compound & symmetry & system & functional & remark & result & observed \\
\hline
hexagonal AsNi$_2$ & P$\bar{6}$2m & - & GGA-PBEsol & - & ρ$_{calc}$ 8.770 g/cm^3; average distance from each atom to its closest neighbor 2.335 Å; a-axis lattice constant 6.055 Å; unit cell dimension c 3.441 Å; mean As–neighbor distance (9 nearest neighbors) 2.415 Å & - \\
L12 TiCo3 & Pm-3m & (111) surface, 8.2 Å film & r²SCAN & doubtful & electron work function 5.0 eV & - \\
β-Ga$_2$Se$_3$ & Cc & - & rev-vdW-DF2 & doubtful: it includes the strain energy of another functional's geometry & formation enthalpy -0.6 eV atom⁻¹ & Ga2Se3 (phase not stated): formation enthalpy = -406 kJ/mol, or -0.841 eV/atom (298 K, emf cell) \\
Pb4Te3S & Pm-3m & - & B3PW91 & - & theoretical VBM–CBM gap 1.0 eV & - \\
orthorhombic Ge$_2$Zr(001) surface & Cmcm & 3.8 Å thick & GGA-PBEsol & doubtful & D(E) averaged from about 0.2 eV below to about 0.2 eV above E$_F$ 0.782 states/eV per atom & - \\
nevskite (BiSe) & P-3m1 & - & HSE06 & - & theoretical highest occupied to lowest unoccupied eigenvalue gap 0.136 eV & - \\
CdHgTe2 & Pmc21 & (110) surface, 11.9 Å film & r²SCAN & - & EA 4.2 eV & - \\
orthorhombic GaLaSb$_2$ & C222$_1$ & - & PET-OMat-S (machine-learned potential) & - & mean atomic volume 28 Å^3/atom & - \\
trigonal ordered Mg$_{0.25}$Zn$_{0.75}$O & P3m1 & - & GGA-PBE & - & a-axis lattice constant 3.288 Å; unit cell dimension c 10.50 Å & - \\
3R-In$_2$S$_4$Zn & - & - & HSE06@PBE & - & theoretical largest spacing between adjacent energy levels near the Fermi level 1.360 eV; theoretical highest occupied to lowest unoccupied eigenvalue gap 1.360 eV & band gap = 2.99 eV (single crystal, 91 K, optical absorption) \\
rhombohedral Al$_2$GaInO$_6$ & R3 & $\mathrm{Si_{Ga}}$, on 1 of 4 sublattice sites & SCAN & - & theoretical largest spacing between adjacent energy levels near the Fermi level 3.583 eV; theoretical highest occupied to lowest unoccupied eigenvalue gap 0.000 eV & - \\
rhombohedral NSr$_2$(11$\bar{2}$0) surface & R$\bar{3}$m & 9.5 Å thick & GGA-PBEsol & - & average distance from each atom to its closest neighbor 2.414 Å; film thickness (nucleus to nucleus) 7.658 Å; minimum atomic pair distance r$_{min}$ 2.334 Å & - \\
wurtzite BeSe & P63mc & (11-20) surface, 11.0 Å film & HSE03 & - & EA 2.7 eV & - \\
monoclinic NbO$_{14}$TaY$_6$ & C2/m & - & SCAN & doubtful: it includes the strain energy of another functional's geometry & formation enthalpy -3.7 eV atom⁻¹ & - \\
C54 Ge$_2$Ti(100) surface & - & 8.7 Å thick & r²SCAN & - & D(E) averaged from about 0.2 eV below to about 0.2 eV above E$_F$ 0.543 states/eV per atom & - \\
tetragonal O$_3$SrTi & P4mm & - & GGA-PBE & doubtful & unit cell dimension c 3.983 Å & - \\